crystal	symmetry	system	theory	remark	result	experiment
Ca2Zn2S3Se	No. 156	-	DFT (PBEsol)	-	orientationally averaged effective hole mass (harmonic average) 0.406 m_e	-
GdAuOSe	No. 129	-	PBEsol+U	doubtful: the gap is so narrow that the bands may be inverted	orientationally averaged effective hole mass (harmonic average) 0.249 m_e	-
MgCd2SSe2	No. 36	-	AM05	-	orientationally averaged effective hole mass (harmonic average) 0.409 m_e	-
Sr6AsP2At3	C2/m	-1% uniaxial strain along [100]	DFT (PBEsol)	doubtful	orientationally averaged effective hole mass (harmonic average) 0.594 m_e	-
C10H6B2F4N4	C2/m	at 2 GPa	r²SCAN+rVV10	doubtful	orientationally averaged effective hole mass (harmonic average) 2.428 m_e	-
ZnS	P3m1	-2.4% biaxial strain in the (11-20) plane, other dimensions held	DFT (PBEsol)	-	orientationally averaged effective hole mass (harmonic average) 0.393 m_e; energy relative to the unstrained structure 14.38 meV atom⁻¹; mean in-plane stress (negative in compression) -4.845 GPa	unstrained ZnS (phase not stated): hole mass = 0.58 m_e (300 K, zincblende and wurtzite not distinguished)
CsNa2Sb	No. 166	-	rMGGAC	-	orientationally averaged effective hole mass (harmonic average) 0.454 m_e	-
C6H4BBrO2	No. 15	(001)-plane biaxial strain: -2.25%	HSE06+D3	doubtful	orientationally averaged effective hole mass (harmonic average) 2.932 m_e	-
BeZnTe2	Pna21	-	DFT (r2SCAN)	-	orientationally averaged effective hole mass (harmonic average) 0.343 m_e	-
3R-molybdenum diselenide	No. 160	-1% axial strain in the [0001] direction	rev-vdW-DF2	-	orientationally averaged effective hole mass (harmonic average) 0.922 m_e; energy relative to the unstrained structure 0.385 meV atom⁻¹; σ (uniaxial, tension positive) -0.469 GPa	MoSe2 (P63/mmc): hole mass = 0.6 m_e (monolayer, 80 K, micro-ARPES)
NaBaTiBiO6	F-43m	+0.5% biaxial strain in the (001) plane	DFT (PBEsol)	doubtful	orientationally averaged effective hole mass (harmonic average) 1.288 m_e	-
Ga6S2OSe6	No. 44	-	DFT (r2SCAN)	doubtful	orientationally averaged effective hole mass (harmonic average) 0.754 m_e	-
Cd2Nb2O7	C2/m	-	rMS-RPBEl	doubtful	orientationally averaged effective hole mass (harmonic average) 1.826 m_e	-
beryllium selenide (BeSe)	No. 164	at the lattice parameters of BeS	DFT (LDA)	-	orientationally averaged effective hole mass (harmonic average) 0.419 m_e	-
GaB4As3PSb	No. 1	under an applied pressure of 6 GPa	BLYP+D3(BJ)	-	orientationally averaged effective hole mass (harmonic average) 0.240 m_e	-
LiAgSO4	I-4	-	DFT (r2SCAN)	doubtful	orientationally averaged effective hole mass (harmonic average) 8.568 m_e	-
neon (Ne)	No. 225	under an applied pressure of 4 GPa	r²SCAN+D3(BJ)	doubtful	orientationally averaged effective hole mass (harmonic average) 3.505 m_e	-
Na2ZnSnSe4	No. 121	under an applied pressure of 4 GPa	DFT (PBEsol)	-	orientationally averaged effective hole mass (harmonic average) 0.519 m_e	-
yttrium chromite (YCrO3)	No. 62	-	vdW-DF	not the ground state	orientationally averaged effective hole mass (harmonic average) 2.470 m_e; max. atomic spin moment m_s 2.738 Bohr magnetons	ordered moment = 2.96 μB (for Cr, 4.2 K)
Rb2CaMgSb2	No. 115	+0.5% axial strain in the [001] direction	DFT (r2SCAN)	doubtful	orientationally averaged effective hole mass (harmonic average) 0.884 m_e	-
Pb2GeI6	No. 166	-	MGGAC	-	orientationally averaged effective hole mass (harmonic average) 0.840 m_e	-
C34H20F4O2	P-1	at 4.5 GPa	r²SCAN+rVV10	doubtful	orientationally averaged effective hole mass (harmonic average) 1.432 m_e	-
Si2H8N2	No. 14	-	PBEsol+D3(BJ)	doubtful	orientationally averaged effective hole mass (harmonic average) 4.670 m_e	-
Al5PSb4	I-4	at 4.5 GPa	SCAN	-	orientationally averaged effective hole mass (harmonic average) 0.270 m_e	-